Calculated properties

SCAN gives MnCo₃ in Pm3̄m (with the lattice vectors of TiCo₃) a calculated band gap of 0.00 eV.
HSE03 predicts that tetragonal BaTiO₃ in P4mm (biaxial ε∥ = -1.2%, (001) plane) has a calculated band gap of 3.01 eV. Experimentally, unstrained BaTiO3 (tetragonal, P4mm) has a band gap of 3.2 eV (approximate).
SCAN gives V₂N in R3̄m a calculated band gap of 0.00 eV.
WC gives ordered RuGe₀.₅Si₀.₅ in Pmc2₁ a calculated band gap of 0.00 eV. Measurements on RuGe0.5Si0.5 (alloy, P213) find a band gap of 0.2 eV (electrical transport).
HSE06@PBE predicts that strontianite (SrCO3) in Pnma has a calculated band gap of 6.52 eV.
PBE0 gives BaSb₂O₆ in P3̄1m ((0001) plane strained biaxially by +2.4%, remaining dimensions unchanged) a calculated band gap of 4.68 eV.
PBE0 predicts that NaLiNb₂O₆ in R3 (+1.5% shear deformation between [0001] and [112̄0]) has a calculated band gap of 5.28 eV.
HSE06@PBE gives Ge₂SiN₄ in P2₁/m a calculated band gap of 4.62 eV.
HSE06@PBE gives LuNbO4 in P-4m2 (at 4 GPa) a calculated band gap of 3.91 eV.
PBE predicts that ordered PbTe₀.₂₅Se₀.₇₅ in Pm3̄m (-3.6% uniaxial deformation along [111]) has a calculated band gap of 0.00 eV.
HSE06@PBE gives GaAl3N4 in P-4m2 (-3.6% biaxial strain in the (110) plane) a calculated band gap of 4.32 eV. In experiments on Al0.75Ga0.25N (alloy, wurtzite, P63mc), the band gap is 5.25 eV (film, 300 K, deep-UV photoluminescence).
HSE06 gives Na3AuO in Pm-3m a calculated band gap of 1.78 eV.
HSE06@PBE predicts that tetragonal SrZrO₃ (-0.8% uniaxial deformation along [001]) has a calculated band gap of 5.51 eV.
mBJ predicts that ordered Sc₀.₅Al₀.₅N in P4̄m2 has a calculated band gap of 3.49 eV.
HSE06@PBE gives SnSi2Ge3 in Imm2 (+0.5% uniaxial strain along [001]) a calculated band gap of 0.84 eV.
PBE predicts that NbTiSi₄ in Amm2 has a calculated band gap of 0.00 eV.
GW (G0W0@PBE) predicts that Al2AsSb in P3m1 (+1.5% uniaxial strain along [1-100]) has a calculated band gap of 0.83 eV.
vdW-DF-cx predicts that ScInO₃ in C2/m (with the lattice vectors of GaInO₃) has a calculated band gap of 3.00 eV.
GW (G0W0@PBE) gives Pb₂HfZrO₆ in R3m a calculated band gap of 3.50 eV.
PBEsol predicts that ScMn₆Sn₃Si₃ in P6̄m2 (biaxial ε∥ = +2.4%, (0001) plane) has a calculated band gap of 0.00 eV.
PBE gives TaGe₂ in I4/mmm (with the lattice vectors of WGe₂) a calculated band gap of 0.00 eV. In the lab, unstrained TaGe2 (phase not stated) shows a band gap of 0 eV (metallic, no gap).
SCAN predicts that PtNi in R3̄m (with the lattice vectors of PtCu) has a calculated band gap of 0.00 eV. As measured, unstrained Pt0.5Ni0.5 (alloy, disordered fcc, Fm-3m) has a band gap of 0 eV (a metal, no gap).
HSE06@PBE gives Ga6Al2NP7 in Pm (+1.6% biaxial strain in the (100) plane, other dimensions held) a calculated band gap of 1.39 eV.
PBEsol predicts that TlAlSe₂ in I4/mcm (biaxial ε∥ = +0.75%, (100) plane) has a calculated band gap of 0.38 eV.
PBE gives CdScAlTe₄ in I4̄ a calculated band gap of 1.19 eV.
PBEsol gives Cr₂OSBr₂ in Pmm2 a calculated band gap of 0.15 eV.
HSE06 gives a 2D sheet of ZrSSe a calculated band gap of 1.28 eV.
PBE gives Ga3AlAs4 in Pm (+1.5% shear strain between [001] and [100]) a calculated band gap of 0.42 eV. Experiment gives Ga0.75Al0.25As (alloy, F-43m) a band gap of 1.81 eV (film, 300 K, direct, reflectivity).
GLLB-SC predicts that Pb₂TiSnO₆ in P4/mmm (pressure: 10 GPa) has a calculated band gap of 3.33 eV.
r2SCAN predicts that PbSn₄S₅ in I4/mmm (biaxial ε∥ = -1.5%, (001) plane) has a calculated band gap of 0.00 eV.
PBE0@PBE predicts that KBiHf₂O₆ in Pmm2 has a calculated band gap of 5.43 eV.
AM05 gives RbCaBr₂I in Pmma a calculated band gap of 3.77 eV.